{"compound": "Rb2VF4", "space_group": "I4/mmm", "method": "DD-PBE0", "calculated widest gap near the Fermi level [eV]": 5.752, "calculated gap between filled and empty levels [eV]": 5.752, "largest spin moment on one atom [μB]": 2.459}
{"compound": "zirconium trisulfide", "space_group": "P21/m", "system": "Mn atom occupying a S lattice site (Mn_S) (site 1 of 3), 1-in-24 replacement", "method": "HSEsol", "calculated widest gap near the Fermi level [eV]": 0.434, "calculated gap between filled and empty levels [eV]": 0.000, "largest spin moment on one atom [μB]": 4.369, "expt.": "undoped ZrS3 (ZrSe3 type, P21/m): optical gap = 2.08 eV (single crystal, indirect exciton gap, E perpendicular to b, optical absorption)"}
{"compound": "RaSrBr4", "space_group": "R-3m", "system": "neutral Br vacancy (V_Br) (4-fold site), periodic cell with 24 atoms", "method": "HSE", "calculated widest gap near the Fermi level [eV]": 3.670, "calculated gap between filled and empty levels [eV]": 0.703, "net spin moment of the cell [μB]": 1, "largest spin moment on one atom [μB]": 0.023}
{"compound": "CoI3", "space_group": "C2/m", "system": "Te atom occupying an I lattice site (Te_I) (site 1 of 2), 1-in-24 replacement", "method": "rVV10", "calculated widest gap near the Fermi level [eV]": 0.266, "calculated gap between filled and empty levels [eV]": 0.266}
{"compound": "Rb2Ba3Cu2Sb2S10", "space_group": "P-1", "system": "As atom occupying a S lattice site (As_S) (next to 1 Sb), 1-in-20 replacement", "method": "r²SCAN", "remark": "doubtful", "calculated widest gap near the Fermi level [eV]": 0.865}
{"compound": "wolframite-type MgMoO4", "space_group": "P2/c", "system": "Si substituting for Mg, 25% Si", "method": "DD-r2SCANH", "remark": "doubtful: a hybrid seldom loses a moment, so this one has probably kept a false state from its start", "calculated widest gap near the Fermi level [eV]": 2.443, "calculated gap between filled and empty levels [eV]": 2.443, "net spin moment of the cell [μB]": 0.000, "largest spin moment on one atom [μB]": 0.562, "expt.": "MgMoO4 (C2/m): optical gap = 4.97 eV (the energy at which the edge's Urbach tails converge, from 100 to 500 K, by optical absorption, on a single crystal)"}
{"compound": "MgZn5S3Se3", "space_group": "Cm", "system": "P substituting for S (next to 2 Mg and 2 Zn), 11.1% P", "method": "r²SCAN", "calculated widest gap near the Fermi level [eV]": 1.881, "calculated gap between filled and empty levels [eV]": 0.000}
{"compound": "Fr2Ni3S4", "space_group": "Fmmm", "system": "neutral interstitial Fr (Fr_i), periodic cell with 36 atoms", "method": "HSE", "remark": "doubtful: the run may have ended in a false, metastable or unconverged electronic or spin state", "calculated widest gap near the Fermi level [eV]": 2.334, "calculated gap between filled and empty levels [eV]": 0.000}